Computed values

Within DFT (LDA), fcc Al is found to have a density of electronic states g(E) within roughly 0.2 eV on either side of the Fermi level of 0.378 states/eV per atom, a Fermi-surface average of v_F of 14.81 10⁵ m/s, a Hill shear modulus of 35.43 GPa, a Young's modulus (Voigt–Reuss–Hill average) of 93.25 GPa, an isotropic Poisson ratio (VRH) of 0.316 and an aggregate compressional wave velocity V_P of 6.816 km s⁻¹. Measurements on Al (Fm-3m) find a shear modulus of 25 GPa, a Young's modulus of 70 GPa (thin rod), a Poisson's ratio of 0.33 (fcc) and a longitudinal speed of sound of 6400 m/s (298 K). Within WC, BaSrRu2O6 (P4/mmm) (-4.5% biaxial strain in the (001) plane) is found to have a density of electronic states g(E) within roughly 0.2 eV on either side of the Fermi level of 0.705 states/eV per atom. Within DFT-PBEsol, a sheet of CeLaTe6 (remark: doubtful) is found to have a density of electronic states g(E) within roughly 0.2 eV on either side of the Fermi level of 0.729 states/eV per atom, a spin polarization ratio near the Fermi energy of 63.90 % and a largest single-site spin moment (m_max) of 0.576 μB. Within DFT-PBE, In4Sb3As (P3m1) (remark: doubtful) is found to have a density of electronic states g(E) within roughly 0.2 eV on either side of the Fermi level of 0.042 states/eV per atom. Within DFT-r2SCAN, PdSi (Fm-3m) is found to have a density of electronic states g(E) within roughly 0.2 eV on either side of the Fermi level of 0.507 states/eV per atom, a Fermi-surface average of v_F of 9.967 10⁵ m/s and a relative energy E_rel (reference: P213 structure) of 272.8 meV/atom. Within revPBE, MoCu (P4/mmm) is found to have a density of electronic states g(E) within roughly 0.2 eV on either side of the Fermi level of 0.724 states/eV per atom and a Fermi-surface average of v_F of 5.549 10⁵ m/s. NbSnS4 (P3m1) (on the lattice of TiSnS4) was studied in PBE+D3(BJ), where its density of electronic states g(E) within roughly 0.2 eV on either side of the Fermi level equals 0.395 states/eV per atom. RuNiSi4 (R-3m) (at 4 GPa) was studied in DFT-PBEsol, where its density of electronic states g(E) within roughly 0.2 eV on either side of the Fermi level equals 0.339 states/eV per atom. Within DFT (LDA), SnHgSTe (Pmm2) (on the lattice of PbHgSTe) is found to have a density of electronic states g(E) within roughly 0.2 eV on either side of the Fermi level of 0.159 states/eV per atom and a Fermi-surface average of v_F of 5.617 10⁵ m/s. Within rev-vdW-DF2, SnTe (Cmcm) (remark: doubtful) is found to have a density of electronic states g(E) within roughly 0.2 eV on either side of the Fermi level of 0.031 states/eV per atom. LaTiO3 (P3m1) (on the lattice of LaYO3) was studied in DFT-r2SCAN, where its density of electronic states g(E) within roughly 0.2 eV on either side of the Fermi level equals 0.693 states/eV per atom, its spin polarization ratio near the Fermi energy equals 99.94 % and its largest single-site spin moment (m_max) equals 0.935 μB. Measurements on unstrained LaTiO3 (orthorhombic perovskite, GdFeO3-type, Pnma) find an ordered moment of 0.57 μB (for Ti, neutron powder diffraction). InGaAs2N4 (P3m1) was studied in DFT-r2SCAN, where its density of electronic states g(E) within roughly 0.2 eV on either side of the Fermi level equals 0.113 states/eV per atom. YHf2Zr (P-6m2) (at 0.5 GPa) was studied in DFT-PBE, where its density of electronic states g(E) within roughly 0.2 eV on either side of the Fermi level equals 0.904 states/eV per atom and its Fermi-surface average of v_F equals 2.698 10⁵ m/s. Within DFT (LDA), ScN (Fm-3m) (+2% uniaxial strain along [111]) is found to have a density of electronic states g(E) within roughly 0.2 eV on either side of the Fermi level of 0.034 states/eV per atom, a strain energy of 5.443 meV/atom and an applied uniaxial stress (σ > 0 for tension) of 8.367 GPa. TaNb3N4 (Pm) (+1% uniaxial strain along [010]) was studied in DFT-PBE, where its density of electronic states g(E) within roughly 0.2 eV on either side of the Fermi level equals 0.294 states/eV per atom. Within optB88-vdW, Zr2Nb3CN4 (Immm) (remark: doubtful: the k-mesh, or the interpolation on it, may be too coarse) is found to have a density of electronic states g(E) within roughly 0.2 eV on either side of the Fermi level of 0.427 states/eV per atom. Within revTPSS, Co2PI (P-6m2) (at 5 GPa) is found to have a density of electronic states g(E) within roughly 0.2 eV on either side of the Fermi level of 0.709 states/eV per atom and a Fermi-surface average of v_F of 3.224 10⁵ m/s. Within DFT-PBE, In2NSb (R3m) is found to have a density of electronic states g(E) within roughly 0.2 eV on either side of the Fermi level of 0.353 states/eV per atom. AgCuNiSn (Pmm2) was studied in DFT-PBE, where its density of electronic states g(E) within roughly 0.2 eV on either side of the Fermi level equals 0.437 states/eV per atom. Within optB88-vdW, GeSSe (P2/m) (remark: doubtful) is found to have a density of electronic states g(E) within roughly 0.2 eV on either side of the Fermi level of 0.145 states/eV per atom. TaNb2C3 (I4/mmm) was studied in DFT-PBE, where its density of electronic states g(E) within roughly 0.2 eV on either side of the Fermi level equals 0.298 states/eV per atom. HgTe (P63/mmc) was studied in WC (remark: doubtful), where its density of electronic states g(E) within roughly 0.2 eV on either side of the Fermi level equals 0.225 states/eV per atom. LiGaSSe (P3m1) (+2% biaxial strain in the (0001) plane, other dimensions held) was studied in DFT (LDA), where its density of electronic states g(E) within roughly 0.2 eV on either side of the Fermi level equals 0.192 states/eV per atom, its strain energy equals 4.085 meV/atom and its average in-plane stress (tensile positive) equals 1.559 GPa. ZrMoS5 (Pm) (at 4 GPa) was studied in DFT (LDA) (remark: doubtful), where its density of electronic states g(E) within roughly 0.2 eV on either side of the Fermi level equals 0.257 states/eV per atom. Within DFT-PBEsol, B1 ScP is found to have a density of electronic states g(E) within roughly 0.2 eV on either side of the Fermi level of 0.132 states/eV per atom. Within DFT-PBE, ZrMoN2 (R-3m) is found to have a density of electronic states g(E) within roughly 0.2 eV on either side of the Fermi level of 0.545 states/eV per atom, a Fermi-surface average of v_F of 4.751 10⁵ m/s, a Hill shear modulus of 117.0 GPa, a Young's modulus (Voigt–Reuss–Hill average) of 308.4 GPa, a single-crystal elastic constant C11 of 414.4 GPa and a single-crystal elastic constant C12 of 207.5 GPa. Within DFT-PBEsol, YCd (Pm-3m) (on the lattice of YZn) (remark: doubtful: the average over energy may be far from the value at the Fermi level itself, and can even change the other way) is found to have a density of electronic states g(E) within roughly 0.2 eV on either side of the Fermi level of 1.302 states/eV per atom. δ-NbN was studied in DFT-PBE, where its density of electronic states g(E) within roughly 0.2 eV on either side of the Fermi level equals 0.480 states/eV per atom and its Fermi-surface average of v_F equals 8.396 10⁵ m/s. Pd3Co3GeSi2 (P-6) was studied in r2SCAN+rVV10, where its density of electronic states g(E) within roughly 0.2 eV on either side of the Fermi level equals 0.443 states/eV per atom, its spin polarization ratio near the Fermi energy equals -61.56 % and its largest single-site spin moment (m_max) equals 1.192 μB. B2 MgAg was studied in DFT-r2SCAN, where its density of electronic states g(E) within roughly 0.2 eV on either side of the Fermi level equals 0.269 states/eV per atom and its Fermi-surface average of v_F equals 13.24 10⁵ m/s. Ni (Fm-3m) was studied in DFT-PBEsol, where its density of electronic states g(E) within roughly 0.2 eV on either side of the Fermi level equals 1.618 states/eV per atom, its Fermi-surface average of v_F equals 2.940 10⁵ m/s, its spin polarization ratio near the Fermi energy equals -79.19 %, its Hill shear modulus equals 110.5 GPa, its Young's modulus (Voigt–Reuss–Hill average) equals 285.7 GPa and its single-crystal elastic constant C11 equals 322.4 GPa. When it is measured, the shear modulus is 75 GPa (fcc), the Young's modulus is 210 GPa (approximate) and the C11 is 246.5 GPa (cubic, single crystal, 298 K). Ho (P63/mmc) was studied in DFT-PBEsol, where its density of electronic states g(E) within roughly 0.2 eV on either side of the Fermi level equals 17.48 states/eV per atom, its Fermi-surface average of v_F equals 0.264 10⁵ m/s, its spin polarization ratio near the Fermi energy equals -92.21 % and its largest single-site spin moment (m_max) equals 3.450 μB. When it is measured, the ordered moment is 9.5 μB (hexagonal, for Ho, neutron diffraction).